| Crystal | Symmetry | System | Functional | Remark | Result | observed |
|---|---|---|---|---|---|---|
| Rb2AgHoF6 | I4/m | - | DFT-PBEsol | - | volume per atom 18.1 Å³ per atom | - |
| cubic Hg2 La1 Tl1 | Fm3̄m | - | DFT-r2SCAN | - | volume per atom 26.8 Å³ per atom | - |
| Ag7In | Fm-3m | - | optB88-vdW | doubtful: it includes the strain energy of another functional's geometry | formation enthalpy -0.01 eV atom⁻¹ | - |
| Ta2Se8ICl | P1 | - | rev-vdW-DF2 | doubtful: the gap is so narrow that the bands may be crossed or inverted | computed E_g 0.12 eV | - |
| orthorhombic Pt1 Sn4 | Ccce | shear strain of +0.75% between the [010] and [001] directions | DFT-HSE06 | - | density of electronic states g(E) within roughly 0.2 eV on either side of the Fermi level 0.237 states/eV per atom; E_strained − E_unstrained 0.131 meV atom⁻¹; shearing stress (τ) 0.221 GPa | - |
| trigonal Mo2 Se1 Te7 V2 | P3m1 | - | SevenNet-l3i5 (machine-learned potential) | doubtful: it includes the strain energy of another functional's geometry | formation enthalpy -0.35 eV atom⁻¹ | - |
| Fr2TiH6 | P-3m1 | on the lattice of Fr2HfH6 | DFT-HSE06 | - | C33 10.15 GPa; C44 4.24 GPa; Poisson's ratio (Hill) 0.250; longitudinal wave speed c_L in a polycrystal 1.831 km s⁻¹; transverse sound velocity v_t of the polycrystalline aggregate 1.057 km s⁻¹; θ_D^el 126.0 K | - |
| WC-type MoP | - | shear strain of +1.2% between the [112̄0] and [0001] directions | v2-sregTM | - | density of electronic states g(E) within roughly 0.2 eV on either side of the Fermi level 0.401 states/eV per atom; average Fermi velocity 6.043 10⁵ m/s | - |
| monoclinic S4 V1 W1 | Cm | cell parameters taken from WMoS₄ | TASK | - | density of electronic states g(E) within roughly 0.2 eV on either side of the Fermi level 0.401 states/eV per atom | - |
| tetragonal Co4 Fe1 Mn5 | P4/mmm | - | SevenNet-l3i5 (machine-learned potential) | - | formation enthalpy 0.04 eV atom⁻¹ | - |
| monoclinic Mo1 O6 Ti1 Zr1 | Cm | - | DFT-r2SCAN | - | volume per atom 10.6 Å³ per atom | - |
| SrNi3B | Imma | - | DFT-r2SCAN | - | density of electronic states g(E) within roughly 0.2 eV on either side of the Fermi level 0.419 states/eV per atom; Hill shear modulus 50.63 GPa; isotropic Young's modulus in the Voigt–Reuss–Hill (VRH) scheme 131.1 GPa; Poisson's ratio (Hill) 0.294; longitudinal wave speed c_L in a polycrystal 5.283 km s⁻¹; transverse sound velocity v_t of the polycrystalline aggregate 2.852 km s⁻¹ | - |
| orthorhombic Ag12 Au1 Sb3 | Fmm2 | - | N12 | doubtful: it includes the strain energy of another functional's geometry | formation enthalpy -0.04 eV atom⁻¹ | - |
| trigonal Al2 Ca1 Hg2 Mg1 | P3̄m1 | - | SevenNet-0 (machine-learned potential) | - | volume per atom 22.3 Å³ per atom | - |
| tetragonal Co5 Fe2 Ni1 | I4/mmm | -3% [001] uniaxial strain | DFT-PBEsol | - | density of electronic states g(E) within roughly 0.2 eV on either side of the Fermi level 1.042 states/eV per atom; spin polarization near the Fermi level -52.16 %; maximum local spin moment 2.523 Bohr magnetons; magnetocrystalline anisotropy K per atom (K > 0 for an easy axis) -0.011 meV atom⁻¹; E_MCA/V (easy axis positive) -0.167 MJ/m³; orbital moment m_orb of the most strongly magnetic element 0.047 Bohr magnetons | - |
| Ca2Fe2Cu | Immm | - | SevenNet-l3i5 (machine-learned potential) | not the ground state; doubtful: it relaxed to a cell whose proportions differ from the given one's by over 8% | lowest zone-center optical phonon frequency (negative if imaginary) 88.57 cm^-1 | - |
| orthorhombic As2 Mg1 Sn2 | Cmc2₁ | cell parameters taken from MgSn₂Sb₂ | DFT-PBEsol | - | mean distance to the closest neighbouring atom 2.781 angstrom; average distance from the As site to its first coordination shell 3.054 angstrom | - |
| Si | - | - | DFT-HSE06 | - | mass density 2.326 g/cc; mean distance to the closest neighbouring atom 2.353 angstrom; lattice parameter along the a axis 5.433 angstrom; smallest separation between any silicon atom and another atom 2.353 angstrom | density = 2.33 g/cm³ (diamond type), a = 5.43 Å (face-centred cubic) |
| tetragonal Ge1 Pt2 Si1 | P4/nmm | - | PET-OMat-S (machine-learned potential) | - | volume per atom 15.7 Å³ per atom | - |
| tetragonal In2 Mg1 N4 Sn1 | I4̄2m | cell parameters taken from MgIn₂GeN₄ | DFT-r2SCAN | - | Hill shear modulus 52.27 GPa; isotropic Young's modulus in the Voigt–Reuss–Hill (VRH) scheme 143.8 GPa; C11 235.6 GPa; C12 170.2 GPa; C13 179.1 GPa | - |
| La2Mo4O15 | P21/c | -0.5% biaxial strain in the (001) plane | DFT-r2SCAN | - | lattice parameter along the a axis 9.028 angstrom; unit-cell parameter b 12.74 angstrom; c 13.99 angstrom; mass density 4.861 g/cc; mean distance to the closest neighbouring atom 1.818 angstrom; minimum distance from Mo to its nearest neighbors 1.710 angstrom | La2Mo4O15 (P21/c): a = 9.036 Å (X-ray and neutron powder diffraction, on the paper's own axes) |
| Se3 Te5 Ti4 | - | atomically thin sheet, cell parameters taken from Zr₄Se₃Te₅ | DFT-r2SCAN | doubtful | E_vac − E_VBM 5.08 eV | - |
| rhombohedral Ag1 Cu8 | R3̄ | - | DFT-r2SCAN | doubtful | density of electronic states g(E) within roughly 0.2 eV on either side of the Fermi level 0.286 states/eV per atom | - |
| BaTmFe4O7 | P1 | - | PBE+U | - | lattice parameter along the a axis 6.295 angstrom; unit-cell parameter b 6.343 angstrom; c 6.386 angstrom | - |
| monoclinic Ga1 Sb2 Se1 | C2/m | initial space group P1̄ | DFT-PBEsol | - | mass density 5.653 g/cc; mean distance to the closest neighbouring atom 2.626 angstrom; lattice parameter along the a axis 14.35 angstrom; unit-cell parameter b 4.057 angstrom; c 9.934 angstrom; angle between the a and c axes of the conventional cell 127.2 deg | - |
| trigonal Mo2 Se8 V1 W1 | P3m1 | - | r²SCAN+D3(BJ) | - | Hill shear modulus 34.17 GPa; isotropic Young's modulus in the Voigt–Reuss–Hill (VRH) scheme 83.55 GPa; C11 180.1 GPa; C12 44.89 GPa; C13 11.11 GPa; C33 51.04 GPa | - |
| trigonal Mo2 S1 Se2 Te1 | P3m1 | biaxial ε_∥ = +1%, (0001) plane | HLE16 | - | computed smallest direct gap 0.239 eV | - |
| triclinic C₁₄H₁₂N₂Se₄ | P1̄ | at 2 gigapascals | DFT (LDA) | - | conduction-band effective mass 0.73 m_e | - |
| tetragonal Al2 Mo1 Rh3 | P4/mmm | +0.75% [001] uniaxial strain | DFT-r2SCAN | - | E_strained − E_unstrained 0.718 meV atom⁻¹; longitudinal stress in uniaxial tension (+) or compression (−) 1.926 GPa | - |
| orthorhombic Hg3 Mg1 Se2 Te2 | Cmm2 | - | WC | - | formation enthalpy -0.40 eV atom⁻¹ | - |
| monoclinic Hf2 S5 Te3 Zr2 | Pm | - | r²SCAN+D3(BJ) | - | lattice parameter along the a axis 6.479 angstrom; unit-cell parameter b 3.709 angstrom; c 13.03 angstrom; mass density 5.760 g/cc; mean distance to the closest neighbouring atom 2.625 angstrom; angle between the a and c axes of the conventional cell 94.24 deg | - |
| monoclinic Nb1 O8 Ti1 V2 | P2/m | at 2.5 gigapascals | DFT-r2SCAN | - | density of electronic states g(E) within roughly 0.4 eV on either side of the Fermi level 0.366 states/eV per atom; spin polarization near the Fermi level 96.18 %; maximum local spin moment 1.434 Bohr magnetons | - |